Simulation summary

ST12 Ge, uniaxial strain ∥ [110]: -0.75%; GFN1-xTB (tight binding); volume 22.3 Å3/atom; vs experiment: unstrained Ge (P43212): volume = 20.45 Å³/atom (diffraction)
CuSbBr4 (P2/m); vdW-DF2; volume 30.7 Å3/atom
HfZrO4 (P-4m2), +1% uniaxial strain along [110]; vdW-DF2; volume 12.2 Å3/atom
Cu3Au-type PtNi₃, pressure: 4 GPa; TPSS; volume 11.7 Å3/atom
cubic Ag2O (Pn-3m); r²SCAN; volume 17.9 Å3/atom; vs experiment: volume = 17.50 Å³/atom (diffraction)
cubic Ni₃Pd (Fm-3m), pressure: 2 GPa; MACE-MPA-0 (machine-learned potential); volume 12.1 Å3/atom
hexagonal Ba₂H₃NO₆ (P-62m); PET-MAD-S 1.6 (machine-learned potential); volume 13.2 Å3/atom; vs experiment: volume = 13.09 Å³/atom (150 K, diffraction)
trigonal ordered Ga₀.₅Al₀.₅As (P3m1); GFN1-xTB (tight binding); volume 22.8 Å3/atom
tetragonal ordered Hf₀.₂Zr₀.₈N (I4/m), uniaxial strain ∥ [001]: -1.5%; GGA-PBEsol; volume 11.6 Å3/atom
monoclinic CsKGe₂Br₆ (Pm); GGA-PBEsol; volume 34.5 Å3/atom
NaYAsBr (P4/mmm), -1% biaxial strain in the (001) plane; optB88-vdW; volume 24.9 Å3/atom
rhombohedral ordered Zr₀.₅Hf₀.₅C (R-3m); r²SCAN; volume 12.8 Å3/atom
orthorhombic ordered Hf₀.₅Ti₀.₅N (Pmmn); PET-OMAD-S (machine-learned potential); volume 10.4 Å3/atom
hexagonal ordered InSe₀.₅S₀.₅ (P-6m2); PET-OMat-S+D3(BJ) (machine-learned potential); volume 27.8 Å3/atom
monoclinic YScTa₂O₈ (P2), uniaxial strain ∥ [010]: -1%; GGA-PBE; volume 12.3 Å3/atom
orthorhombic In₂GaPAs₂ (Imm2), ε_biax = +1.5% in the (100) plane; vdW-DF-C09; volume 26.4 Å3/atom
monoclinic Bi₄Ti₃O₁₂ (C2/m), ε_biax = +0.8% in the (001) plane; GGA-PBE; volume 13.6 Å3/atom; vs experiment: unstrained Bi4Ti3O12 (Fmmm): volume = 12.97 Å³/atom (diffraction)
monoclinic In₅AlN₆ (Cm), pressure: 5 GPa; GFN1-xTB (tight binding); volume 15.6 Å3/atom
Ac2ZnSn (Fm-3m), -1% biaxial strain in the (001) plane; GGA-PBEsol; volume 30.6 Å3/atom
tetragonal rutile SnO₂, relaxed from the rutile structure; GGA-PBE; volume 12.6 Å3/atom; vs experiment: volume = 11.92 Å³/atom (diffraction)
monoclinic TaVO₅ (C2/m); GGA-PBE; volume 16.4 Å3/atom; vs experiment: TaVO5 (Pnma): volume = 16.19 Å³/atom (diffraction)
orthorhombic FeCoMnNi (Pmmm), uniaxial strain ∥ [100]: -1%; GGA-PBEsol; volume 10.3 Å3/atom
Cu2S (Pn-3m), +3% biaxial strain in the (001) plane; LDA; volume 18.7 Å3/atom; vs experiment: unstrained Cu2S (P43212): volume = 15.02 Å³/atom (diffraction)
trigonal Lu₂O₃ (P-3m1); revPBE; volume 13.4 Å3/atom; vs experiment: Lu2O3 (I213): volume = 13.94 Å³/atom (diffraction)